Computed values

[r2SCAN+U] K₂Li₃MnO₄ [P4₂/nnm]: maximum on-site magnetic moment = 3.12 μ_B, μ_0M = 0.00 T, lowest energy among non-FM spin configurations, referenced to FM = -5 meV per magnetic atom
[r2SCAN meta-GGA] Ce2HfO5 [Pnma] (remark: the magnetic order is undecided): maximum on-site magnetic moment = 0.94 μ_B, μ_0M = 0.18 T, lowest energy among non-FM spin configurations, referenced to FM = 0.0 meV per magnetic atom
[r2SCANh] Cu16Mg8GeSi8Se23S8 [Cm] (remark: the magnetic order is undecided): maximum on-site magnetic moment = 0.32 μ_B, μ_0M = 0.02 T
[r2SCAN meta-GGA] ErCo3B2 [P6/mmm] (remark: 4f moments left out): maximum on-site magnetic moment = 0.59 μ_B, μ_0M = 0.05 T, abs(P(E_F)) = 5 %, lowest energy among non-FM spin configurations, referenced to FM = -9 meV per magnetic atom [measured: saturation moment per atom = 1.483 μB (magnetization at 4.2 K up to 7 T)]
[r2SCAN+U] ZnFe₇Si₄O₁₆ [P2₁/c]: maximum on-site magnetic moment = 3.48 μ_B, μ_0M = 0.00 T, lowest energy among non-FM spin configurations, referenced to FM = -14 meV per magnetic atom
[r2SCAN meta-GGA] U6Co [I4/mcm] (remark: the magnetic order is undecided): maximum on-site magnetic moment = 1.04 μ_B, μ_0M = 0.14 T, abs(P(E_F)) = 10 %, lowest energy among non-FM spin configurations, referenced to FM = -5 meV per magnetic atom
[r2SCAN meta-GGA] Li15MnO7N [Pm]: maximum on-site magnetic moment = 3.70 μ_B, μ_0M = 0.00 T, lowest energy among non-FM spin configurations, referenced to FM = -8 meV per magnetic atom
[r2SCAN meta-GGA] Ba₂ZnGa [P2₁/m] (remark: the magnetic order is undecided): maximum on-site magnetic moment = 0.07 μ_B, μ_0M = 0.05 T, abs(P(E_F)) = 22 %
[r2SCAN meta-GGA] GdMg₃N₃ [P6₃/mmc] (remark: the magnetic order is undecided): maximum on-site magnetic moment = 6.91 μ_B, μ_0M = 0.87 T, lowest energy among non-FM spin configurations, referenced to FM = 0.0 meV per magnetic atom
[r2SCAN+rVV10] Ni₃Te [P6₃/mmc] (remark: the magnetic order is undecided): maximum on-site magnetic moment = 0.26 μ_B, μ_0M = 0.18 T, abs(P(E_F)) = 42 %, lowest energy among non-FM spin configurations, referenced to FM = 4 meV per magnetic atom
[r2SCAN+rVV10] Cs₄Nb₂₀S₄₁ [R3m]: maximum on-site magnetic moment = 0.35 μ_B, μ_0M = 0.01 T, abs(P(E_F)) = 6 %, lowest energy among non-FM spin configurations, referenced to FM = -14 meV per magnetic atom
[r2SCAN+rVV10] AgNb3VS8 [R3m] (remark: the magnetic order is undecided): maximum on-site magnetic moment = 1.02 μ_B, μ_0M = 0.10 T, abs(P(E_F)) = 27 %, lowest energy among non-FM spin configurations, referenced to FM = 0.0 meV per magnetic atom
[HSE06 hybrid DFT] ScMoO₃ [P-1]: maximum on-site magnetic moment = 1.45 μ_B, μ_0M = 0.00 T
[r2SCAN+U] Ba2BiCuO6 [Fm-3m]: maximum on-site magnetic moment = 0.79 μ_B, μ_0M = 0.00 T, abs(P(E_F)) = 0.00 %, lowest energy among non-FM spin configurations, referenced to FM = -94 meV per magnetic atom
[r2SCAN+rVV10] K4Ti9Sb6Te6 [R-3m] (remark: the magnetic order is undecided): maximum on-site magnetic moment = 0.65 μ_B, μ_0M = 0.02 T, abs(P(E_F)) = 18 %
[r2SCAN meta-GGA] Ba₆Mg₁₉In₄ [C2/m]: maximum on-site magnetic moment = 0.04 μ_B, μ_0M = 0.01 T, abs(P(E_F)) = 2 %
[r2SCAN meta-GGA] V₇O₈ [I-42m]: maximum on-site magnetic moment = 1.93 μ_B, μ_0M = 0.00 T, abs(P(E_F)) = 0.00 %, lowest energy among non-FM spin configurations, referenced to FM = -323 meV per magnetic atom
[r2SCAN+rVV10] MnGeO₄ [Pbcn]: maximum on-site magnetic moment = 2.39 μ_B, μ_0M = 0.00 T, lowest energy among non-FM spin configurations, referenced to FM = -10 meV per magnetic atom
[r2SCAN meta-GGA] Fe2NiPd [Pmma]: maximum on-site magnetic moment = 3.04 μ_B, μ_0M = 1.59 T, abs(P(E_F)) = 69 %, lowest energy among non-FM spin configurations, referenced to FM = 23.8 meV per magnetic atom
[r2SCAN meta-GGA] Fe5Al8 [I-43m]: maximum on-site magnetic moment = 2.39 μ_B, μ_0M = 0.00 T, abs(P(E_F)) = 0.00 %, lowest energy among non-FM spin configurations, referenced to FM = -31 meV per magnetic atom
[r2SCAN meta-GGA] KCo₄Ga₆ [Cmmm]: maximum on-site magnetic moment = 1.05 μ_B, μ_0M = 0.00 T, abs(P(E_F)) = 0.00 %, lowest energy among non-FM spin configurations, referenced to FM = -47 meV per magnetic atom
[r2SCAN meta-GGA] K2ZnCoO4 [Pc]: maximum on-site magnetic moment = 2.95 μ_B, μ_0M = 0.00 T, lowest energy among non-FM spin configurations, referenced to FM = -31 meV per magnetic atom
[r2SCAN meta-GGA] NiPb [P4/nmm] (remark: the magnetic order is undecided): maximum on-site magnetic moment = 0.84 μ_B, μ_0M = 0.18 T, abs(P(E_F)) = 52 %, lowest energy among non-FM spin configurations, referenced to FM = 0.0 meV per magnetic atom
[r2SCAN meta-GGA] La₅Tl₃ [P4/ncc]: maximum on-site magnetic moment = 0.11 μ_B, μ_0M = 0.01 T, abs(P(E_F)) = 18 %